DFT results

IrNiCuAl₃ (#99) by PET-OMat-S (machine-learned potential) => lowest optical phonon at the zone centre (negative if imaginary) 99.35 cm⁻¹
Ti₃MoC₂As₂ (#156) by PBEsol => lowest optical phonon at the zone centre (negative if imaginary) 126.3 cm⁻¹
Sr₃Ti₂ZrO₉ (#164), +1.2% biaxial strain in the (0001) plane by r2SCAN+D3(BJ)-ATM => computed smallest direct gap 2.769 eV
Ga₅P₂As₂Sb (#44) by PET-OMAD-S (machine-learned potential) => elastic Debye temperature 319.6 K
YLaO3 (R32) by optB88-vdW (remark: doubtful: it includes the strain energy of another functional's geometry) => energy of formation -3.79 eV/atom
MgCu2In (Fm-3m) by r2SCAN => lattice constant a 6.297 Å, density 7.081 g/cm³, mean distance to the nearest neighbour 2.727 Å
GaSb₂BP₄ (#6) by r2SCAN => computed smallest direct gap 1.085 eV
Cu₂Bi₂O₂SSe (#99), -1.2% uniaxial strain along [001] by PBEsol+D3(BJ) => energy relative to the unstrained cell 0.537 meV/atom, uniaxial stress, positive in tension -0.880 GPa
ZrIn₂Al (#139) by PBEsol => volume 20.2 Å³/atom
Sc₂InGaN₄ (#6) by PBE0 => computed band gap 3.46 eV
HfCuAl (Immm) by vdW-DF2 => density of states within about 0.2 eV of the Fermi level 0.728 states/eV per atom
In4GaAlNP5 (Cm) by r2SCAN => highest zone-centre vibration of the computed cell 489.4 cm⁻¹
TlSbF₄ (#5) by PBEsol => mean electron mass 0.90 m_e
rock-salt CdSe, at 1 GPa by r2SCAN => volume 22.7 Å³/atom; vs lab value: CdSe (P63mc) at ambient pressure: volume 28.05 Å³/atom (diffraction)
InCrO₂ (#166) by PBEsol => net moment 0.72 μB/atom
Li₂AgAl₃Te₆ (#157) by HSE06 => computed band gap 0.99 eV
Ni₅AuSn₆ (#148), -1.5% biaxial strain in the (0001) plane by PBEsol => density of states within about 0.4 eV of the Fermi level 0.474 states/eV per atom, energy relative to the unstrained cell 4.574 meV/atom, mean in-plane stress, positive in tension -2.747 GPa
MgB₂SeS₃ (#8) by HSE06 => computed smallest direct gap 3.143 eV
CaScCu₂Pb₂ (#164), +1.5% biaxial strain in the (0001) plane, other dimensions held by HSE06 => density of states within about 0.2 eV of the Fermi level 0.340 states/eV per atom, mean in-plane stress, positive in tension 2.419 GPa
Zn4SSe3 (P-43m) by Stillinger-Weber (force field) => volume 22.1 Å³/atom
IrNiCu4 (P4/mmm) by SCAN+rVV10 => energy of formation 0.11 eV/atom
D022 VPt₃, +1.5% uniaxial strain along [110] by r2SCAN => lowest optical phonon at the zone centre (negative if imaginary) 110.8 cm⁻¹
La₃AuS₆ (#2), -3.6% biaxial strain in the (001) plane by r2SCAN+SOC => volume 25.3 Å³/atom
Nb₂NiAl₃ (#166) by HSE06 (remark: without LO-TO splitting) => top optical phonon 538 cm-1